Simulation summary

At the r2SCAN+rVV10 level, C19H14Cl2O2 (P-1) shows a volume per atom of 10.3 Å^3/atom.
At the r2SCAN level, Sc2Zn16Ga (#160) shows a volume per atom of 15.0 Å^3/atom.
At the r2SCAN level, Y3Ag5 (#189) shows a volume per atom of 22.8 Å^3/atom.
According to r2SCAN+rVV10, Cs2LaNdSe4 (#10) has a volume per atom of 35.0 Å^3/atom.
According to r2SCAN, HoRh2Si2 (#139) has a volume per atom of 16.1 Å^3/atom. Experiment gives it a volume of 15.94 Å³/atom (diffraction).
According to r2SCAN+U, La2NiRhO6 (#12) has a volume per atom of 12.2 Å^3/atom.
At the r2SCAN level, Ti5MoGa2 (#115) shows a volume per atom of 15.9 Å^3/atom.
According to r2SCAN, Tl2Ag2ZrS4 (#12) has a volume per atom of 23.2 Å^3/atom.
At the r2SCAN+rVV10 level, LiIn5Cl6 (#12) shows a volume per atom of 26.6 Å^3/atom.
According to r2SCAN, NiPt (I4/mmm) has a volume per atom of 13.1 Å^3/atom.
According to r2SCAN+U, LiCuRhF6 (#15) has a volume per atom of 10.8 Å^3/atom.
At the r2SCAN level, Y2Pt6P (#166) shows a volume per atom of 17.4 Å^3/atom.
According to r2SCAN, CaBiTiO5 (#14) has a volume per atom of 15.9 Å^3/atom.
According to r2SCAN, ScTaP2 (#160) has a volume per atom of 17.1 Å^3/atom.
At the r2SCAN level, Mg2IrBi (#123) shows a volume per atom of 20.6 Å^3/atom.
At the r2SCAN level, TiPt5Si (P4/mmm) shows a volume per atom of 15.2 Å^3/atom.
At the r2SCAN+U level, K3Ca2UO6 (#12) shows a volume per atom of 16.1 Å^3/atom.
According to r2SCAN+rVV10, Ba2Zn2Sb3 (#12) has a volume per atom of 31.3 Å^3/atom.
According to r2SCAN, V6Rh5Ir (#12) has a volume per atom of 13.6 Å^3/atom.
At the r2SCAN level, Ta6RhPt5 (#71) shows a volume per atom of 16.0 Å^3/atom.
At the r2SCAN level, Pd2Cu2Au5 (P-1) shows a volume per atom of 15.7 Å^3/atom.
According to r2SCAN+U, YNi7O12 (#204) has a volume per atom of 9.3 Å^3/atom.
At the r2SCAN level, PtIn2 (#12) shows a volume per atom of 20.9 Å^3/atom. Experimentally, PtIn2 (Fm-3m) has a volume of 21.37 Å³/atom (diffraction).
According to r2SCAN+rVV10, C14H12Cl2CuN4S2 (#4) has a volume per atom of 10.9 Å^3/atom.
At the r2SCAN level, Nd(BF4)3 (P63/m) shows a volume per atom of 12.7 Å^3/atom.
According to r2SCAN, Bi2MgPdO6 (#14) has a volume per atom of 12.4 Å^3/atom.
At the r2SCAN level, ordered TiTa0.5Nb0.5 (#216) shows a volume per atom of 17.7 Å^3/atom.
At the r2SCAN+rVV10 level, P3N3Br3F3 (Cmc21) shows a volume per atom of 19.7 Å^3/atom. Measurements on it find a volume of 21.12 Å³/atom (diffraction).
At the r2SCAN level, La2PdGa12 (#125) shows a volume per atom of 19.6 Å^3/atom. In the lab, La2PdGa12 (P4/nbm) shows a volume of 19.34 Å³/atom (diffraction).
According to r2SCAN, Hf3FeRh2 (#123) has a volume per atom of 16.8 Å^3/atom.
According to r2SCAN, TiRh3Zn2 (#123) has a volume per atom of 13.7 Å^3/atom.
At the r2SCAN level, Ni2Pt3Ga3 (P63/mcm) shows a volume per atom of 13.6 Å^3/atom.